When monoclinic Nb<sub>5</sub>Ag<sub>3</sub> (space group C2/m) is calculated with r²SCAN, the density is 9.194 g/cm³, the mean distance to the nearest neighbour is 2.631 Å, the lattice constant a is 10.19 Å, the lattice constant b is 4.736 Å, the lattice constant c is 6.459 Å and the β of the conventional cell is 114.0 °. We ran r²SCAN on LaCdPO (space group R-3m) and found that its density is 6.066 g/cm³, its mean distance to the nearest neighbour is 2.455 Å, its lattice constant a is 4.193 Å, its lattice constant c is 32.19 Å and its mean distance from the O site to its 4 nearest neighbours is 2.459 Å. We ran GGA-PBEsol on CaPb3 (space group Pm-3m) (-2% biaxial strain in the (001) plane) and found that its density is 9.697 g/cm³, its mean distance to the nearest neighbour is 3.372 Å, its shortest distance from Pb to its first shell of neighbours is 3.372 Å, its longest distance from Pb to its first shell of neighbours is 3.448 Å and its strain normal to the (001) plane is 2.382 %. We ran r²SCAN on monoclinic Al<sub>3</sub>BNAs<sub>3</sub> (space group Cm) and found that its density is 3.976 g/cm³, its mean distance to the nearest neighbour is 2.032 Å, its lattice constant a is 12.03 Å, its lattice constant b is 3.636 Å, its lattice constant c is 6.397 Å and its β of the conventional cell is 99.28 °. We ran r²SCAN on cubic Rb<sub>2</sub>AgNiF<sub>6</sub> (space group Fm-3m) and found that its density is 5.040 g/cm³, its mean distance to the nearest neighbour is 2.180 Å, its lattice constant a is 8.411 Å and its mean distance from the Ni site to its 6 nearest neighbours is 1.940 Å. When LiMnBiO (space group Pmma) is calculated with r²SCAN, the density is 6.763 g/cm³, the mean distance to the nearest neighbour is 2.150 Å, the lattice constant a is 6.152 Å, the lattice constant b is 3.324 Å, the lattice constant c is 6.888 Å and the mean distance from the Bi site to its 15 nearest neighbours is 3.252 Å. When LiCuGa2Se2S2 (space group C2) is calculated with HSE, the density is 4.287 g/cm³, the mean distance to the nearest neighbour is 2.345 Å, the lattice constant a is 7.835 Å, the lattice constant c is 5.527 Å and the β of the conventional cell is 134.0 °. When trigonal InAl<sub>3</sub>N<sub>3</sub>Sb (space group P3m1) is calculated with r²SCAN+rVV10, the density is 5.023 g/cm³, the mean distance to the nearest neighbour is 2.042 Å, the lattice constant a is 3.119 Å, the lattice constant c is 14.11 Å and the mean distance from the In site to its first shell of neighbours is 2.269 Å. When Mn2AlGaGe2 (space group Imma) (spins alternating (110) planes) is calculated with GGA-PBEsol, the density is 6.621 g/cm³ and the mean distance to the nearest neighbour is 2.513 Å. We ran r²SCAN+D3(BJ) on monoclinic TaHf<sub>2</sub>SSe<sub>5</sub> (space group Cm) and found that its density is 7.587 g/cm³, its mean distance to the nearest neighbour is 2.581 Å, its lattice constant a is 13.88 Å, its lattice constant b is 3.625 Å, its lattice constant c is 8.801 Å and its β of the conventional cell is 107.4 °. We ran r²SCAN on cubic RbKHgSb (space group F-43m) and found that its density is 5.449 g/cm³, its mean distance to the nearest neighbour is 3.536 Å, its lattice constant a is 8.167 Å and its shortest distance from Hg to another atom is 3.536 Å. When SnTe (cubic, Fm-3m) is measured, the density is 6.45 g/cm³. We ran r²SCAN on hexagonal SnTe (space group P6<sub>3</sub>/mmc) and found that its density is 6.204 g/cm³, its mean distance to the nearest neighbour is 3.212 Å, its lattice constant a is 4.399 Å, its lattice constant c is 7.869 Å and its mean distance from the Te site to its 6 nearest neighbours is 3.212 Å. We ran r²SCAN on tetragonal Sr<sub>2</sub>PtAuGa<sub>12</sub> (space group I4/mmm) and found that its density is 7.383 g/cm³, its mean distance to the nearest neighbour is 2.649 Å, its lattice constant a is 6.259 Å and its mean distance from the Ga site to its first shell of neighbours is 2.804 Å. When LaMnC2 (space group P41) is calculated with r²SCAN, the density is 6.242 g/cm³, the mean distance to the nearest neighbour is 1.890 Å, the lattice constant a is 3.942 Å, the lattice constant c is 14.92 Å and the mean distance from the Mn site to its 4 nearest neighbours is 2.050 Å. We ran r²SCAN on tetragonal Lu<sub>3</sub>PtAu<sub>2</sub> (space group P4/mmm) and found that its density is 14.75 g/cm³, its mean distance to the nearest neighbour is 2.987 Å, its lattice constant a is 3.457 Å, its lattice constant c is 10.49 Å and its mean distance from the Lu site to its first shell of neighbours is 3.156 Å. When TiNbTe (space group P4/nmm) is calculated with r²SCAN+D3(BJ), the density is 7.090 g/cm³, the mean distance to the nearest neighbour is 2.825 Å, the lattice constant a is 3.456 Å, the lattice constant c is 10.52 Å and the mean distance from the Te site to its 5 nearest neighbours is 2.832 Å. When monoclinic Hf<sub>4</sub>Ir<sub>3</sub>Au (space group Pm) is calculated with r²SCAN, the density is 16.84 g/cm³, the mean distance to the nearest neighbour is 2.719 Å, the lattice constant a is 5.449 Å, the lattice constant b is 4.391 Å, the lattice constant c is 6.495 Å and the β of the conventional cell is 109.3 °. In experiments on Se (γ, hexagonal, P3121), the density is 4.808 g/cm³. When cubic Se (space group Pm-3m) is calculated with GGA-PBEsol, the density is 6.065 g/cm³, the mean distance to the nearest neighbour is 2.786 Å, the lattice constant a is 2.786 Å and the mean distance from the Se site to its 6 nearest neighbours is 2.786 Å. We ran r²SCAN on cubic TiRu<sub>7</sub> (space group Fm-3m) and found that its density is 11.36 g/cm³, its mean distance to the nearest neighbour is 2.693 Å, its lattice constant a is 7.617 Å and its mean distance from the Ru site to its 12 nearest neighbours is 2.693 Å. We ran rVV10 on monoclinic DyIBr (space group P2<sub>1</sub>/m) and found that its density is 5.615 g/cm³, its mean distance to the nearest neighbour is 3.031 Å, its lattice constant a is 6.731 Å, its lattice constant b is 4.333 Å, its lattice constant c is 7.491 Å and its β of the conventional cell is 91.21 °. When orthorhombic C<sub>10</sub>H<sub>6</sub>As<sub>4</sub>Te<sub>4</sub> (space group Fmmm) is calculated with r²SCAN+D3(BJ), the density is 3.347 g/cm³, the mean distance to the nearest neighbour is 1.512 Å, the lattice constant a is 7.774 Å, the lattice constant b is 11.16 Å, the lattice constant c is 21.42 Å and the mean distance from the Te site to its first shell of neighbours is 1.665 Å. When GdLu5N6 (space group C2/m) is calculated with GGA-PBEsol, the density is 11.60 g/cm³, the mean distance to the nearest neighbour is 2.344 Å, the lattice constant a is 5.807 Å, the lattice constant b is 10.06 Å, the lattice constant c is 5.805 Å and the β of the conventional cell is 109.5 °. When trigonal Sr<sub>3</sub>Mg<sub>2</sub>Ag<sub>2</sub>P<sub>4</sub> (space group P-3m1) is calculated with r²SCAN, the density is 4.211 g/cm³, the mean distance to the nearest neighbour is 2.741 Å, the lattice constant a is 4.361 Å, the lattice constant c is 15.59 Å and the mean distance from the P site to its first shell of neighbours is 2.580 Å. We ran r²SCAN on orthorhombic Ta<sub>2</sub>Co<sub>3</sub>Al (space group Cmmm) and found that its density is 11.94 g/cm³, its mean distance to the nearest neighbour is 2.481 Å, its lattice constant a is 4.229 Å, its lattice constant b is 13.21 Å, its lattice constant c is 2.818 Å and its mean distance from the Ta site to its 8 nearest neighbours is 2.636 Å. When NiGeF4 (space group C2/c) is calculated with GGA-PBEsol, the density is 4.599 g/cm³, the mean distance to the nearest neighbour is 2.025 Å, the lattice constant a is 6.901 Å, the lattice constant b is 10.85 Å, the lattice constant c is 5.009 Å and the β of the conventional cell is 127.0 °. When TlVF6 (R-3) is measured, a = 7.53 Å (powder XRD). When rhombohedral TlVF<sub>6</sub> (space group R-3) is calculated with GGA-PBEsol, the density is 4.356 g/cm³, the mean distance to the nearest neighbour is 1.911 Å, the lattice constant a is 5.576 Å, the lattice constant c is 15.69 Å and the mean distance from the V site to its 6 nearest neighbours is 1.785 Å. We ran r²SCAN on tetragonal Pd<sub>4</sub>NiAgSn<sub>2</sub> (space group P4/nmm) and found that its density is 10.84 g/cm³, its mean distance to the nearest neighbour is 2.757 Å, its lattice constant a is 4.175 Å, its lattice constant c is 14.58 Å and its mean distance from the Ni site to its 8 nearest neighbours is 2.719 Å. We ran r²SCAN on orthorhombic Mg<sub>3</sub>STe<sub>2</sub> (space group Imm2) and found that its density is 3.377 g/cm³, its mean distance to the nearest neighbour is 2.573 Å, its lattice constant a is 4.378 Å, its lattice constant b is 13.18 Å, its lattice constant c is 6.141 Å and its mean distance from the Mg site to its 4 nearest neighbours is 2.684 Å. We ran r²SCAN on tetragonal Sc<sub>4</sub>ZrAg<sub>5</sub> (space group P4/mmm) and found that its density is 6.744 g/cm³, its mean distance to the nearest neighbour is 2.950 Å, its lattice constant a is 3.401 Å, its lattice constant c is 17.25 Å and its mean distance from the Ag site to its 8 nearest neighbours is 2.960 Å. We ran r²SCAN on cubic V<sub>6</sub>PdPt (space group Pm-3) and found that its density is 9.192 g/cm³, its mean distance to the nearest neighbour is 2.460 Å, its lattice constant a is 4.787 Å and its mean distance from the Pt site to its 12 nearest neighbours is 2.675 Å. When tetragonal Ti<sub>2</sub>WAl<sub>2</sub> (space group P4/mbm) is calculated with GGA-PBEsol, the density is 7.060 g/cm³, the mean distance to the nearest neighbour is 2.547 Å, the lattice constant a is 6.843 Å, the lattice constant c is 3.351 Å and the mean distance from the Al site to its first shell of neighbours is 2.488 Å. Experimentally, NbCoSn (MgAgAs type, F-43m) has a density of 8.54 g/cm³ (X-ray density). When hexagonal NbCoSn (space group P-62m) is calculated with r²SCAN, the density is 9.233 g/cm³, the mean distance to the nearest neighbour is 2.562 Å, the lattice constant a is 6.724 Å, the lattice constant c is 3.728 Å and the mean distance from the Nb site to its 11 nearest neighbours is 2.878 Å.